Q: What does r2SCAN give for Ti3Ru2Ga3 (space group P-62m)?
A: The formation enthalpy is -0.53 eV/atom.

Task: estimate the vdW-DF-C09 result for MnGeN2 (space group R-3m) (remark: not the ground state).
Answer: net magnetic moment μ 0.00 μB/atom

Q: What does PBEsol give for TaMo (space group C2/m)?
A: The electronic density of states near the Fermi level (within about 0.2 eV) is 0.610 states/eV per atom, the Voigt–Reuss–Hill shear modulus is 98.41 GPa, the Young's modulus (Voigt–Reuss–Hill average) is 260.3 GPa, the Hill-averaged Poisson ratio is 0.323, the longitudinal wave speed c$_L$ in a polycrystal is 5.174 km/s and the S-wave velocity of the polycrystalline material is 2.647 km/s.

Task: estimate the GFN1-xTB (tight binding) result for Ga$_3$AlN$_4$ (space group P3m1) (-1.6% uniaxial strain along [0001]).
Answer: E$_{strained}$ − E$_{unstrained}$ 1.801 meV atom⁻¹ and longitudinal stress in uniaxial tension (+) or compression (−) -2.832 GPa

Task: estimate the PBEsol+DMFT result for L12 FePt3 (space group Pm-3m) (at 10 GPa) (remark: not the ground state).
Answer: largest lasting magnetic moment of any d shell in the paramagnetic regime 2.854 Bohr magnetons and largest instantaneous d-shell moment m$_{inst}$ 3.005 Bohr magnetons

Task: estimate the HSE06 result for double perovskite Ca$_3$WO$_6$ (at 1.5 GPa).
Answer: calculated energy band gap 4.74 eV
In experiments on Ca3WO6 (P21/c) at ambient pressure, the band gap is 3.6 eV (powder, diffuse reflectance).

Q: What does r2SCAN give for ScGa$_2$AlN$_4$ (space group Pm) (at 6 GPa)?
A: The largest Ga–ligand distance in the first coordination shell is 1.985 Å and the relative volume change is -3.054 %.

Task: estimate the HSE06 result for K$_3$Tl$_2$AuO$_2$Te (space group P-4m2).
Answer: density 5.480 g/cm3, mean NN distance 2.556 Å, lattice constant a 5.399 Å, c-axis length 9.175 Å and ⟨d⟩ from the Tl site to its 2 NNs 2.708 Å

Task: estimate the optPBE-vdW result for Mg3Hg2Se2Te3 (space group Imm2).
Answer: calculated smallest direct gap 0.531 eV

Task: estimate the GFN1-xTB (tight binding) result for WSe2 (space group P-6m2) (-3% biaxial strain in the (0001) plane) (remark: doubtful: it relaxed to a cell whose proportions differ from the given one's by over 8%).
Answer: effective mass of electrons 0.47 m0

Task: estimate the r2SCAN result for Ni$_6$SiGe (space group P4/mmm) (-2% uniaxial strain along [100]).
Answer: c-axis length 7.051 Å, density 8.818 g/cm3, mean NN distance 2.434 Å, shortest Si–X distance (X in the first shell) 2.423 Å, largest Si–ligand distance in the first coordination shell 2.463 Å and avg. transverse strain ε$_T$ 0.733 %

Task: estimate the PBEsol result for MoRu$_8$ (space group I4/mmm).
Answer: formation enthalpy 0.10 eV/atom

Task: estimate the SOGGA result for Cs$_4$Hg$_4$Tl$_4$BiSb$_3$ (space group R3m).
Answer: calculated energy band gap 0.00 eV

Q: What does HSE06 give for HgZn3S4 (space group P3m1) (+2% biaxial strain in the (0001) plane, other dimensions held)?
A: The effective mass of electrons is 0.17 m0.

Task: estimate the MS1 result for RaSrSTe (space group R3m) (on the lattice of BaSrSTe).
Answer: calculated smallest direct gap 2.577 eV

Q: What does HSEsol give for B20 PtAl (space group P2$_1$3)?
A: The calculated energy band gap is 0.00 eV.
As measured, PtAl (P213) has a band gap of 0 eV (cubic chiral B20 (FeSi type), metallic, no gap).

Task: estimate the r2SCAN result for ZrCuAl (space group Imma) (-1.5% uniaxial strain along [010]).
Answer: lattice constant a 5.131 Å, b 5.165 Å, c-axis length 7.258 Å, density 6.276 g/cm3, mean NN distance 2.715 Å and shortest Cu–X distance (X in the first shell) 2.566 Å

Task: estimate the EAM (force field) result for Zr$_8$Co$_3$Cu (space group C222).
Answer: V/N 18.1 A^3/atom

Q: What does LDA give for PdCo$_2$PtIn$_2$ (space group P3m1) (remark: doubtful: the cells may differ in a second way, such as a distortion that only some of them made, so their differences needn't come from the stated change)?
A: The electronic density of states near the Fermi level (within about 0.2 eV) is 0.977 states/eV per atom, the spin polarization P close to the Fermi level is -49.01 % and the largest atomic spin magnetic moment is 0.950 Bohr magnetons.

Q: What does HSE06 give for ZnAc$_2$O$_4$ (space group I4/mmm) (+1% biaxial strain in the (001) plane, other dimensions held)?
A: The mean NN distance is 2.231 Å, the shortest O–X distance (X in the first shell) is 2.000 Å and the largest O–ligand distance in the first coordination shell is 2.448 Å.

Q: What does r2SCAN give for In$_2$Si$_5$ (space group R-3m)?
A: The V/N is 19.4 A^3/atom.

Task: estimate the HSE06 result for Zn$_8$SeTe$_7$ (space group Pmm2).
Answer: calculated smallest direct gap 1.930 eV and orientationally averaged effective hole mass (harmonic average) 0.239 m0

Q: What does HLE16 give for Ga$_4$AlAsP$_4$ (space group Imm2)?
A: The calculated energy band gap is 2.08 eV.

Q: What does MACE-MPA-0 (machine-learned potential) give for La$_2$PdCuSi$_4$ (space group Amm2)?
A: The V/N is 19.3 A^3/atom.